First-principles data

BLYP run on alpha-Cd3As2 (I41/acd, no. 142) finished: calculated E_gap = 0.00 eV [experiment: optical gap 0.2 eV (5 K, infrared reflectivity)]
RPBE run on MnSn2 (I4/mcm) finished: cell parameter a = 6.778 angstrom, lattice parameter c = 5.492 angstrom [experiment: a = 6.66, c = 5.44 Å (CuAl2 type, X-ray diffraction)]
PBE+D3 run on Yb2CdS4 (Fd-3m) (remark: in its own antiferromagnetic order) finished: magnetic moment = 0.00 μB/atom
BEEF-vdW run on Al4 W1 (Cm, no. 8) finished: E_form = -0.14 eV/atom